First-principles data

A substitutional P atom in C (carbon) (#227) (site fraction 1/54) was studied in DFT (LDA), where its substitution energy equals 6.4 eV.
Within WC, a Li3Cl2I(110) slab (#139) (13.7 Å thick) is found to have an E_vac − E_CBM of 1.5 eV.
Within PET-OMat-S (machine-learned potential), CrMoSi2 (#4) is found to have a G_H of 96.93 GPa, a VRH-averaged elastic modulus E of 247.7 GPa, a Poisson's ratio (Hill) of 0.278, a longitudinal acoustic velocity (polycrystalline average) of 7.057 km s⁻¹, a speed of sound (shear waves, polycrystal) of 3.915 km s⁻¹ and a Debye temperature derived from elastic moduli of 546.6 K.
Within DFT (r2SCAN), hexagonal La2O3 (P-3m1) is found to have a lattice constant a of 3.931 angstrom and a c lattice constant of 6.119 angstrom. As measured, it has a = 3.93, c = 6.11 Å (La2O3 type (D5_2)).
Within MACE-MPA-0 (machine-learned potential), the (11-20) surface of ScAlN2 (R-3m) (4.5 Å film) is found to have a surface formation energy of 2.6 J m-2.
Within PW91, a TiZrC(11-20) slab (#160) (4.8 Å thick) is found to have a density of states N(E) averaged over approximately E_F ± 0.2 eV of 1.039 states/eV per atom.
Within DFT-PBE, the neutral Zn vacancy (site 2 of 4) in Zn4CdMgO6 (#1) (24-atom host supercell) is found to have an average outward movement of the atoms coordinating the defect site of 0.158 angstrom and a maximum change in position of a host atom of 0.182 angstrom.
HfGeZrTiO8 (#6) was studied in DFT (r2SCAN) (remark: doubtful: it includes the strain energy of another functional's geometry), where its enthalpy of formation equals -3.2 eV atom⁻¹.
A neutral La vacancy in LaCuGa3 (I4mm) (25-atom cell, from the pure elements) was studied in DFT (r2SCAN), where its defect formation enthalpy ΔH_f equals 4.3 eV.
Within DFT (LDA), a TiHfN2(110) slab (#123) (8.7 Å thick) is found to have a work function of 2.7 eV.
Within DFT-PBE, phenacite-type trigermanium tetranitride is found to have a lattice constant a of 8.129 angstrom and a c lattice constant of 3.114 angstrom. When Ge3N4 (P63/m) is measured, a = 8.032 Å (powder diffraction).
a zinc-blende aluminium antimonide(110) slab (13.2 Å thick) was studied in RPBE, where its E_vac − E_CBM equals 4.0 eV. In experiments on it, the electron affinity is 3.6 eV ((110) face, photoelectric threshold minus the band gap).
Within DFT (r2SCAN), ZrHfC2 (#123) is found to have a lattice constant a of 3.305 angstrom and a c lattice constant of 4.674 angstrom.
Within DFT (LDA), Sn2Si3C4Ge (#156) is found to have a density of states N(E) averaged over approximately E_F ± 0.4 eV of 0.105 states/eV per atom.
Ir incorporated on the Pt sublattice (6-fold site) in Pt4KRbSe6 (#160) (site fraction 1/8) was studied in DFT-PBE (remark: doubtful: the moment doesn't fit the electron count, so bands are partly filled on this k-mesh), where its total magnetization of the cell equals 0.783 Bohr magnetons and its largest atomic spin magnetic moment equals 0.223 Bohr magnetons.
Bi substituting for Si (site 1 of 2) in Pd6GeSi2 (P3) (1 in 6) was studied in DFT-PBE, where its substitution energy equals 1.7 eV.
Ta incorporated on the Ti sublattice (site 1 of 2) in Ti4Si3Ge (#10) (Ta doping level: 25%) was studied in DFT-PBEsol, where its lattice constant a equals 4.421 angstrom, its lattice constant b equals 3.576 angstrom, its c lattice constant equals 7.512 angstrom, its average distance from the dopant site to its 12 nearest neighbors equals 2.789 angstrom and its volumetric strain based on volume per atom equals 1.991 %.
Br incorporated on the Se sublattice in Sn3NbS6Se2 (#164) (site fraction 1/6) was studied in PBE+D3(BJ), where its substitution energy equals -0.5 eV.
Within DFT-PBE, Cu3Au-type AuAg3 (remark: doubtful) is found to have an average volume per atom of 18 Å³ per atom.
A sheet of Bi2Sb2S3Te2Se (Cm) (1 layer) was studied in HSE06@PBE (remark: doubtful), where its E_vac − E_CBM equals 4.1 eV.
V2WMoO8 (#1) was studied in DFT-PBEsol, where its calculated band gap equals 0.0 eV.
The (110) surface of Sc2AlN3 (I4/mmm) (11.0 Å film) was studied in rev-vdW-DF2, where its ionisation energy equals 3.9 eV.
Al substituting for Si in Sc4Ir7Si6 (Im-3m) (1 in 12) was studied in DFT-PBE, where its substitution energy equals 0.5 eV.
Within PW91, VTa (#221) is found to have a density of states N(E) averaged over approximately E_F ± 0.4 eV of 1.528 states/eV per atom, a Drude ħω_p (rms average over x, y and z) of 8.396 eV and a mean ρ_0 × λ over crystal directions of 3.760 10⁻¹⁶ Ω m².